Within vdW-DF2, 1T-titanium diselenide in P3̄m1, no. 164 is found to have an elastic constant C33 of 30.4 GPa, an elastic constant C44 of 6.8 GPa and an elastic constant C66 of 36.0 GPa. Measurements on it find a C33 of 39 GPa, a C44 of 14.3 GPa and a C66 of 39 GPa (trigonal, single crystal, inelastic neutron scattering).

Ba2EuSbO6 in Fm-3m was studied in HSE06, where its formation energy equals -2.55 eV per atom.